Calculations on orthorhombic Sn3TiO8 (space group Immm) with GGA-PBE yield an a-axis length of 6.354 angstrom, a cell parameter along the b axis of 6.757 angstrom, a c-axis length of 6.768 angstrom, a crystallographic density D_x of 6.080 g/cm3, a mean distance to the closest neighbouring atom of 2.022 angstrom and a minimum first-shell coordination distance d_min of Ti of 1.982 angstrom.
Calculations on rhombohedral Sn5Ge4Si (space group R3m) with GGA-PBE yield an a-axis length of 4.363 angstrom, a c-axis length of 54.24 angstrom, a crystallographic density D_x of 5.082 g/cm3 and a mean distance to the closest neighbouring atom of 2.633 angstrom.
Experimentally, unstrained Ni2Al3 (P-3m1) has a density of 4.9 g/cm³. Calculations on rhombohedral Ni2Al3 (space group R-3m) (uniaxial [0001] strain of +1%) with GGA-PBE yield an a-axis length of 2.765 angstrom, a c-axis length of 31.26 angstrom, a crystallographic density D_x of 4.774 g/cm3, a mean distance to the closest neighbouring atom of 2.506 angstrom, a minimum first-shell coordination distance d_min of Al of 2.441 angstrom and a longest Al–neighbour distance in the first coordination sphere of 2.860 angstrom.
Calculations on Sr2BiNiO5 (space group Ima2) with PBE+U yield an a-axis length of 15.62 angstrom, a cell parameter along the b axis of 6.174 angstrom and a c-axis length of 6.022 angstrom.
With GGA-PBEsol, we obtain for monoclinic VNb2TaO10 (space group Pm) (uniaxial [100] strain of -1.5%) an a-axis length of 3.866 angstrom, a cell parameter along the b axis of 3.780 angstrom, a c-axis length of 12.70 angstrom, a crystallographic density D_x of 5.172 g/cm3, a mean distance to the closest neighbouring atom of 1.835 angstrom and a minimum first-shell coordination distance d_min of Ta of 1.891 angstrom.
Calculations on MgCdHF3 (space group Cmcm) with GGA-PBEsol yield an a-axis length of 6.926 angstrom, a cell parameter along the b axis of 6.482 angstrom, a c-axis length of 6.659 angstrom, a crystallographic density D_x of 4.326 g/cm3, a mean distance to the closest neighbouring atom of 1.903 angstrom and a minimum first-shell coordination distance d_min of H of 1.780 angstrom.
Measurements on KCl (Fm-3m) find a = 6.29 Å (face-centered cubic, powder) and a density of 1.99 g/cm³ (sylvine, cubic). Calculations on rock salt KCl (space group Fm-3m) with GGA-PBE yield an a-axis length of 6.379 angstrom, a crystallographic density D_x of 1.907 g/cm3 and a mean distance to the closest neighbouring atom of 3.190 angstrom.
With GGA-PBE, we obtain for monoclinic SiGe2N4 (space group P21/m) an a-axis length of 7.944 angstrom, a cell parameter along the b axis of 3.047 angstrom, a c-axis length of 7.975 angstrom, a crystallographic density D_x of 4.537 g/cm3, a mean distance to the closest neighbouring atom of 1.789 angstrom and a β (conventional cell) of 119.6 °.
Calculations on orthorhombic Ga2In4As3Sb3 (space group Amm2) with GGA-PBEsol yield an a-axis length of 16.37 angstrom, a cell parameter along the b axis of 5.580 angstrom, a c-axis length of 6.289 angstrom, a crystallographic density D_x of 6.872 g/cm3, a mean distance to the closest neighbouring atom of 2.740 angstrom and a minimum first-shell coordination distance d_min of Sb of 2.722 angstrom.
With GGA-PBEsol, we obtain for orthorhombic HgCs2S2 (space group Pbam) ((010)-plane biaxial strain: +1.2%) an a-axis length of 8.013 angstrom, a cell parameter along the b axis of 9.987 angstrom, a c-axis length of 4.578 angstrom, a crystallographic density D_x of 4.809 g/cm3, a mean distance to the closest neighbouring atom of 2.814 angstrom and a minimum first-shell coordination distance d_min of Cs of 3.564 angstrom.
With PBE+D3(BJ), we obtain for monoclinic Mo4Se3Te5 (space group Pm) ((001)-plane biaxial strain: -1%) an a-axis length of 6.159 angstrom, a cell parameter along the b axis of 3.340 angstrom, a c-axis length of 13.30 angstrom, a crystallographic density D_x of 7.682 g/cm3, a mean distance to the closest neighbouring atom of 2.617 angstrom and a minimum first-shell coordination distance d_min of Te of 2.688 angstrom.
With GGA-PBE, we obtain for tetragonal Pb5STe4 (space group I4/mmm) an a-axis length of 4.583 angstrom, a c-axis length of 32.26 angstrom, a crystallographic density D_x of 7.736 g/cm3 and a mean distance to the closest neighbouring atom of 3.154 angstrom.
With LDA, we obtain for monoclinic Nb3Hf5 (space group Pm) (at p = 20 GPa) an a-axis length of 5.208 angstrom, a cell parameter along the b axis of 2.771 angstrom, a c-axis length of 9.554 angstrom, a crystallographic density D_x of 14.10 g/cm3, a mean distance to the closest neighbouring atom of 2.700 angstrom and a minimum first-shell coordination distance d_min of Hf of 2.670 angstrom.
With r²SCAN, we obtain for orthorhombic InCuSiO4 (space group I212121) (at p = 3 GPa) an a-axis length of 5.979 angstrom, a cell parameter along the b axis of 6.971 angstrom, a c-axis length of 7.724 angstrom, a crystallographic density D_x of 5.580 g/cm3, a mean distance to the closest neighbouring atom of 1.752 angstrom and a minimum first-shell coordination distance d_min of Si of 1.631 angstrom.
Calculations on monoclinic Nb5Ta3N8 (space group Pm) (at p = 4 GPa) with GGA-PBEsol yield an a-axis length of 5.093 angstrom, a cell parameter along the b axis of 5.509 angstrom, a c-axis length of 5.889 angstrom, a crystallographic density D_x of 11.25 g/cm3, a mean distance to the closest neighbouring atom of 2.177 angstrom and a minimum first-shell coordination distance d_min of N of 2.171 angstrom.
With GGA-PBE, we obtain for orthorhombic Nb3CN2 (space group Pmmn) an a-axis length of 3.139 angstrom, a cell parameter along the b axis of 4.429 angstrom, a c-axis length of 9.472 angstrom, a crystallographic density D_x of 8.040 g/cm3 and a mean distance to the closest neighbouring atom of 2.197 angstrom.
With GGA-PBEsol, we obtain for tetragonal Al3CoTi2 (space group P4mm) an a-axis length of 2.888 angstrom, a c-axis length of 10.37 angstrom, a crystallographic density D_x of 4.527 g/cm3, a mean distance to the closest neighbouring atom of 2.601 angstrom, a minimum first-shell coordination distance d_min of Ti of 2.746 angstrom and a longest Ti–neighbour distance in the first coordination sphere of 2.895 angstrom.
With GGA-PBEsol, we obtain for orthorhombic CrMo2N3 (space group Cmc21) an a-axis length of 2.785 angstrom, a cell parameter along the b axis of 14.52 angstrom, a c-axis length of 5.462 angstrom, a crystallographic density D_x of 8.601 g/cm3, a mean distance to the closest neighbouring atom of 2.074 angstrom and a minimum first-shell coordination distance d_min of Mo of 2.095 angstrom.
With GGA-PBE, we obtain for trigonal ZnCdTe2 (space group P3m1) an a-axis length of 4.510 angstrom, a c-axis length of 7.457 angstrom, a crystallographic density D_x of 5.475 g/cm3, a mean distance to the closest neighbouring atom of 2.729 angstrom, a minimum first-shell coordination distance d_min of Te of 2.681 angstrom and a longest Te–neighbour distance in the first coordination sphere of 2.856 angstrom.
Calculations on tetragonal Bi3Eu (space group P4/mmm) ((001)-plane biaxial strain: -1.5%) with GGA-PBEsol (remark: doubtful: the k-mesh, or the interpolation on it, may be too coarse) yield an a-axis length of 4.822 angstrom, a c-axis length of 5.084 angstrom, a mean distance to the closest neighbouring atom of 3.410 angstrom, a minimum first-shell coordination distance d_min of Bi of 3.410 angstrom and a longest Bi–neighbour distance in the first coordination sphere of 3.503 angstrom.
Calculations on trigonal TaSi5C6 (space group P3m1) ((0001)-plane biaxial strain: +1%) with GGA-PBE yield an a-axis length of 3.170 angstrom, a c-axis length of 15.69 angstrom, a crystallographic density D_x of 4.786 g/cm3, a mean distance to the closest neighbouring atom of 1.928 angstrom, a minimum first-shell coordination distance d_min of Si of 1.901 angstrom and a longest Si–neighbour distance in the first coordination sphere of 1.933 angstrom.
With GGA-PBE, we obtain for monoclinic Sn2CoPdSb4 (space group C2/m) an a-axis length of 13.26 angstrom, a cell parameter along the b axis of 9.189 angstrom, a c-axis length of 9.309 angstrom and a β (conventional cell) of 134.3 °.
Experiment gives unstrained CuAl (η, C2/m) a density of 5.31 g/cm³. With r²SCAN, we obtain for eta2-CuAl (uniaxial [001] strain of +3%) an a-axis length of 12.06 angstrom, a cell parameter along the b axis of 4.034 angstrom, a c-axis length of 7.060 angstrom, a crystallographic density D_x of 5.407 g/cm3, a mean distance to the closest neighbouring atom of 2.459 angstrom and a minimum first-shell coordination distance d_min of Al of 2.381 angstrom.
Experimentally, Au (Fm-3m) has a = 4.079 Å (fcc, 298 K, X-ray diffraction) and a density of 19.3 g/cm³ (native gold). With GGA-PBE, we obtain for face-centered cubic Au an a-axis length of 4.155 angstrom, a crystallographic density D_x of 18.24 g/cm3 and a mean distance to the closest neighbouring atom of 2.938 angstrom.
Measurements on FeBaF4 (Cmc21) find a = 4.24 Å (on the paper's own axes). With PBE+U, we obtain for orthorhombic FeBaF4 (space group Cmc21) an a-axis length of 4.289 angstrom, a cell parameter along the b axis of 15.28 angstrom and a c-axis length of 5.857 angstrom.
Calculations on trigonal ZnCdO2 (space group P3m1) ((0001)-plane biaxial strain: +0.75%) with GGA-PBEsol yield an a-axis length of 3.408 angstrom, a c-axis length of 16.76 angstrom, a crystallographic density D_x of 6.200 g/cm3, a mean distance to the closest neighbouring atom of 2.036 angstrom, a minimum first-shell coordination distance d_min of Zn of 1.943 angstrom and a longest Zn–neighbour distance in the first coordination sphere of 2.042 angstrom.
Calculations on trigonal CuAuCo (space group P3m1) (at p = 5 GPa) with GGA-PBE yield an a-axis length of 2.713 angstrom, a c-axis length of 12.77 angstrom, a crystallographic density D_x of 13.03 g/cm3, a mean distance to the closest neighbouring atom of 2.563 angstrom, a minimum first-shell coordination distance d_min of Cu of 2.488 angstrom and a longest Cu–neighbour distance in the first coordination sphere of 2.731 angstrom.
With r²SCAN, we obtain for MgCdZn2S4 (space group P3m1) (P3m1 order with 20% unlike pairs) an a-axis length of 3.933 angstrom, a c-axis length of 12.97 angstrom, a crystallographic density D_x of 3.781 g/cm3 and a mean distance to the closest neighbouring atom of 2.385 angstrom.
With GGA-PBEsol, we obtain for cubic PbGe (space group F-43m) (uniaxial [111] strain of -1.6%) an a-axis length of 6.290 angstrom, a crystallographic density D_x of 7.470 g/cm3, a mean distance to the closest neighbouring atom of 2.712 angstrom, a minimum first-shell coordination distance d_min of Ge of 2.712 angstrom, a longest Ge–neighbour distance in the first coordination sphere of 2.728 angstrom and an average transverse strain of 0.351 %.
With r²SCAN, we obtain for Zn2GeSiN4 (space group P21) an a-axis length of 5.346 angstrom, a cell parameter along the b axis of 5.101 angstrom, a c-axis length of 6.350 angstrom, a crystallographic density D_x of 5.515 g/cm3, a mean distance to the closest neighbouring atom of 1.840 angstrom and a β (conventional cell) of 90.26 °.
With GGA-PBE, we obtain for tetragonal Al3As2Sb (space group I-4m2) ((001)-plane biaxial strain: -1%) an a-axis length of 4.130 angstrom, a c-axis length of 17.82 angstrom, a crystallographic density D_x of 3.853 g/cm3, a mean distance to the closest neighbouring atom of 2.522 angstrom, a minimum first-shell coordination distance d_min of Sb of 2.636 angstrom and a longest Sb–neighbour distance in the first coordination sphere of 2.636 angstrom.
Experiment gives AuGa (Pnma) a = 6.267, b = 3.421, c = 6.397 Å (diffraction, on the paper's own axes). Calculations on AuGa (space group Pnma) with r²SCAN yield an a-axis length of 6.087 angstrom, a cell parameter along the b axis of 3.665 angstrom, a c-axis length of 6.360 angstrom, a crystallographic density D_x of 12.48 g/cm3 and a mean distance to the closest neighbouring atom of 2.601 angstrom.